Task: estimate the HSE12s result for Ba<sub>2</sub>P (Pnnm).
Answer: volume 46.2 A^3/atom

Q: What does PBEsol give for K2TeBr4I2 (I4/m) (-1.5% biaxial strain in the (001) plane)?
A: The volume is 35.0 A^3/atom.

Q: What does r2SCAN+D3(BJ) give for Ga<sub>4</sub>TeS<sub>3</sub>H<sub>4</sub> (P1)?
A: The volume is 20.2 A^3/atom.

Q: What does rVV10 give for HfW<sub>2</sub>O<sub>8</sub> (hafnium tungstate) (P-3m1) (+0.8% biaxial strain in the (0001) plane) (remark: doubtful: it relaxed to a cell whose proportions differ from the given one's by over 8%)?
A: The volume is 15.7 A^3/atom.

Task: estimate the HSE06 result for RbMg3ZnPAs2 (Pmm2).
Answer: volume 24.7 A^3/atom

Q: What does PBEsol give for Sc9Hf2Zr (Immm)?
A: The volume is 22.7 A^3/atom.

Q: What does SevenNet-0 (machine-learned potential) give for CuSiAsTe (R3m)?
A: The volume is 23.8 A^3/atom.

Q: What does r2SCAN give for LiAgGa<sub>2</sub>Se<sub>4</sub> (I-42m)?
A: The volume is 23.9 A^3/atom.

Task: estimate the MS-B86bl result for ordered Ba<sub>0.5</sub>Ca<sub>0.5</sub>Te (P4/mmm).
Answer: volume 39.8 A^3/atom

As measured, YPtSb (F-43m) has a volume of 23.05 Å³/atom (diffraction).
Task: estimate the LDA result for YPtSb (F-43m).
Answer: volume 22.6 A^3/atom

Q: What does optB88-vdW give for HfTe (Pnma)?
A: The volume is 24.5 A^3/atom.

Task: estimate the HSE12s+SOC result for PbHg<sub>3</sub>ZnS<sub>5</sub> (R3m).
Answer: volume 26.0 A^3/atom